DFT results

SbPbAsO₆ (P312, No. 149); GGA-PBE; C13: 53.21 GPa; C33: 111.9 GPa; C44: 36.41 GPa; VRH Poisson's ratio: 0.300; polycrystalline P-wave velocity: 5.018 km s⁻¹; polycrystalline shear wave velocity: 2.684 km s⁻¹
Sn₂Si₃CGe₄(010) slab (Imm2, No. 44), 4.0 Å film; GGA-PBEsol; E_vac − EF: 4.43 eV
GaBSb₂ (R3m, No. 160), neutral gallium-site vacancy (V_Ga), 28-atom cell, from the pure elements; MACE-MPA-0 (machine-learned potential); E_f: 0.25 eV
AlSb (aluminum antimonide), (110) facet, 11.0 Å film; HSE06@PBE; calculated E_gap: 1.14 eV; vs experiment: bulk AlSb (F-43m): band gap = 1.6 eV
zincblende magnesium telluride(110) slab, 20.7 Å film; GGA-PBE; mean NN distance: 2.788 Å; vertical distance between the film's topmost and bottommost nuclei: 18.77 Å; shortest interatomic contact: 2.742 Å
CrPtSb₂ (P3̄m1, No. 164); GGA-PBEsol; lowest ω_opt(Γ) (< 0 if imaginary): 108.4 cm⁻¹
Al₂AsP (P3m1, No. 156), neutral aluminum-site vacancy (V_Al) (next to 3 As and 1 P), 36-atom cell; GGA-PBE; mean radial shift ⟨Δr⟩ of the defect's first neighbours (negative if inward): -0.141 Å; largest displacement of a host atom: 0.162 Å
WSeTe (P3m1, No. 156), vanadium at the tungsten position (site 1 of 4), 1 in 12; PBE+D3(BJ) (remark: doubtful); total spin moment per cell: 0.124 μB; maximum spin magnetic moment on a single atom: 0.050 μB
Ni₂Co₃Gd (P6/mmm, No. 191); PET-OMat-S (machine-learned potential); Voigt–Reuss–Hill shear modulus: 58.33 GPa; Young's modulus (Voigt–Reuss–Hill average): 152.7 GPa; C11: 206.4 GPa; C12: 106.0 GPa; C13: 83.29 GPa; C33: 242.2 GPa
rutile hafnium oxide, nitrogen at the oxygen position (N_O), 6.25% N; HSE06@PBE; calculated width of the largest electronic gap close to EF: 2.720 eV; calculated ε(lowest unoccupied) − ε(highest occupied): 2.376 eV; total spin moment per cell: 1 μB; maximum spin magnetic moment on a single atom: 0.259 μB; vs experiment: undoped HfO2 (phase not stated): band gap = 6.0 eV
Ge₄SSe₃ (Pm, No. 6), neutral germanium-site vacancy (V_Ge) (site 4 of 4), 32-atom cell, from the pure elements; rVV10; E_f: 1.73 eV
NiHI(112̄0) slab (P6₃/mmc, No. 194), 4.4 Å film; vdW-DF (remark: doubtful); density of states N(E) averaged over approximately EF ± 0.2 eV: 0.451 states/eV per atom
LiAsSe2 (C2/m); MACE-MPA-0 (machine-learned potential) (remark: without LO-TO splitting); highest-frequency Γ mode without LO–TO splitting: 259 cm⁻¹
Cs2Tl2Cl3F3 (R3m), neutral Cs vacancy (12-fold site), 30-atom cell; GGA-PBE; mean radial shift ⟨Δr⟩ of the defect's first neighbours (negative if inward): 0.096 Å; largest displacement of a host atom: 0.315 Å
Ag2AlGaTe4 (I-4); WC; calculated E_gap: 0.66 eV
Al₃PbSr₂Ge₃H₃ (R3, No. 146); PET-MAD-S 1.6 (machine-learned potential); mean atomic volume: 19.7 Å3/atom
Nb₂LiNaO₆ (R3, No. 146), hafnium at the niobium position (Hf_Nb) (site 1 of 2), 1 in 8; WC (remark: doubtful); total spin moment per cell: 0.003 μB; maximum spin magnetic moment on a single atom: 0.000 μB
CdSe2O5 (C2/c), (001) surface, 13.1 Å film; PBEsol+D3; VBM depth below vacuum: 6.56 eV
W (tungsten), (111) facet, 3.6 Å film; GGA-PBEsol; mean NN distance: 2.490 Å; vertical distance between the film's topmost and bottommost nuclei: 2.322 Å; shortest interatomic contact: 2.322 Å
SnCuNi₂ (Amm2, No. 38), germanium at the tin position (Ge_Sn) (site 1 of 2), 1 in 8; r²SCAN; density of states N(E) averaged over approximately EF ± 0.4 eV: 0.581 states/eV per atom
TaTiCN(112̄0) slab (R3m, No. 160), 9.2 Å film; GGA-PBE; density of states N(E) averaged over approximately EF ± 0.2 eV: 0.340 states/eV per atom
GaS (gallium(II) sulfide) (R3̄m, No. 166), neutral gallium-site vacancy (V_Ga), under +2.4% of biaxial strain in the (0001) plane, 64-atom cell, S-rich; PET-MAD-S 1.6+D3(BJ) (machine-learned potential); E_f: 0.66 eV
Zr2TiS3Se3 (R3), sheet, 1 layer; GLLB-SC; calculated E_gap: 0.88 eV
SnMgSSe (R3m, No. 160); PET-OMAD-S (machine-learned potential); mean atomic volume: 22.1 Å3/atom